1. AlN, +2% biaxial strain in (0001), no Poisson relaxation: HSE computed lowest direct bandgap 5.014 eV [measured: unstrained AlN (wurtzite, P63mc): band gap 6.2 eV (298 K)]
2. 2H-ZnSe: PBE0@PBE computed lowest direct bandgap 3.149 eV [measured: band gap 2.8 eV (wurtzite, 0 K, direct)]
3. cubic Li3Sb, -2.25% [111] uniaxial strain, lateral dimensions fixed: GGA-PBE computed lowest direct bandgap 2.302 eV [measured: Li3Sb (Fm-3m): smallest direct gap 3.1 eV (film, optical)]
4. matlockite (PbFCl) in P4/nmm: GLLB-SC computed lowest direct bandgap 5.978 eV [measured: band gap 5.2 eV (single crystal, reflection spectroscopy)]